Calculated properties

A (110)-oriented surface of γ-TiCu (8.8 Å film) was studied in PBE, where its density of electronic states g(E) within roughly 0.2 eV on either side of the Fermi level equals 0.849 states/eV per atom.
A (110)-oriented surface of Ti$_{2}$AgZn (#123) (6.0 Å film) was studied in PBEsol, where its workfunction equals 4.15 eV.
A (001)-oriented surface of WMo (#47) (6.7 Å film) was studied in PW91, where its workfunction equals 4.77 eV.
Within PBEsol, a (100)-oriented surface of Mg$_{2}$SnSiN$_{4}$ (#82) (9.4 Å film) is found to have an E$_{vac}$ − E$_{CBM}$ of 5.07 eV.
A (110)-oriented surface of TaVWSi$_{6}$ (#107) (6.8 Å film) was studied in BLYP, where its workfunction equals 3.61 eV.
Within LDA, zinc-blende CdTe (F-43m) is found to have a computed widest gap in the density of states around E$_{F}$ of 0.679 eV and a computed energy of the lowest unoccupied state relative to the highest occupied state of 0.679 eV. In the lab, it shows a band gap of 1.44 eV (cubic, direct).
Within PBEsol, a (100)-oriented surface of Nb$_{2}$AsP (#25) (8.4 Å film) is found to have an avg. NN distance r$_{NN}$ of 2.503 angstrom, a slab thickness between the outermost nuclei of 6.955 angstrom and a shortest interatomic contact of 2.367 angstrom.
A sheet of Ga2TeSe (R3m) (1 layer) was studied in PW91, where its computed VBM–CBM gap equals 1.25 eV. In the lab, GaTe0.5Se0.5 (alloy, monoclinic, C2/m) shows a band gap of 1.8 eV (nanostructure, photoluminescence).
A substitutional oxygen impurity at the fluorine site ($\mathrm{O_{F}}$) in rutile-type manganese difluoride (1 in 16) was studied in RPBE, where its largest atomic spin magnetic moment equals 4.584 μ_B.
The (100) surface of GeSi2C2Sn (I-4m2) (6.9 Å film) was studied in r2SCAN+rVV10, where its workfunction equals 4.61 eV.
A neutral boron vacancy ($\mathrm{Vac_{B}}$) in AlB2-type vanadium diboride (#191) (24-atom cell, B-rich) was studied in PBE, where its E$_{form}$ equals 0.92 eV.
RbAuC2N2 (R-3) was studied in PET-OMat-S (machine-learned potential), where its ΔH$_{f}$ equals -0.19 eV atom⁻¹.
Within PW91, a (110)-oriented surface of GaSb (gallium antimonide) (6.6 Å film) (remark: doubtful: it includes the strain energy of another functional's geometry) is found to have a γ$_{surf}$ of 0.50 J m⁻².
Within PBEsol, a (0001)-oriented surface of corundum-type titanium sesquioxide (6.9 Å film) is found to have a γ$_{surf}$ of 1.84 J m⁻².
Within r2SCAN, Si$_{3}$Sn$_{2}$C (#150) is found to have a conduction-band effective mass of 0.40 m₀.
Within PBE, a (010)-oriented surface of NbW (#67) (6.9 Å film) is found to have an avg. NN distance r$_{NN}$ of 2.752 angstrom, a slab thickness between the outermost nuclei of 4.612 angstrom and a shortest interatomic contact of 2.705 angstrom.